Computed values

- InGa₂P₃ (indium gallium phosphide) [#36]: GFN1-xTB (tight binding) volume 23 Å^3/atom
- alpha-Bi, uniaxial [11̄00] strain of +3%: PW91 (remark: doubtful: this method may have relaxed the cell to another structure than the given one) volume 37 Å^3/atom; vs experimental value: unstrained Bi (R-3m): volume = 35.07 Å³/atom (78 K, diffraction)
- ordered Zn₀.₂₅Cd₀.₇₅Te [#215], uniaxial [110] strain of -1.2%: DFT (LDA) volume 31 Å^3/atom
- Hf2ZrTiN4 [Cmmm], at 2 GPa: SevenNet-l3i5 (machine-learned potential) volume 11 Å^3/atom